PBEsol run on orthorhombic MgSiN₂, +3% uniaxial strain along [100] finished: computed minimum direct band gap = 4.322 eV; vs measured: MgSiN2 (Pna21): smallest direct gap 6.35 eV (film, optical transmittance)
GW (G0W0@PBE) run on Mg₂SSe (space group P3m1, #156), at 4 GPa finished: computed minimum direct band gap = 4.515 eV
HSE06@PBE run on Pb₂Cs₂Cl₃Br₃ (space group Pmmm, #47), +1.6% uniaxial strain along [010] finished: computed minimum direct band gap = 2.067 eV; vs measured: unstrained CsPbBr1.5Cl1.5 (alloy, Pnma): band gap 2.6 eV (diffuse reflectance)
r2SCAN run on Hf₂ZnMgO₆ (space group R3, #146), +1% biaxial strain in the (11-20) plane finished: computed minimum direct band gap = 4.875 eV
GW (G0W0@PBE) run on GeSi₃ (space group R3m, #160) finished: computed minimum direct band gap = 1.793 eV
TASK run on Sn₃Ge₅Se₇Te (space group Pm, #6) finished: computed minimum direct band gap = 1.170 eV
HSE06@PBE run on 3R-MoS₂, -0.5% biaxial strain in the (0001) plane finished: computed minimum direct band gap = 2.353 eV
HSE06@PBE run on Si₂GeN₄ (space group P1, #1), +0.5% uniaxial strain along [010] finished: computed minimum direct band gap = 5.284 eV